First-principles data

At the GGA-PBEsol level, the Ni-Pt compound Ni₇Pt (#123) shows a volume of 11 Å³/atom. According to GGA-PBEsol, rock-salt niobium carbide (#225) has a volume of 11 Å³/atom. As measured, it has a volume of 11.16 Å³/atom (diffraction).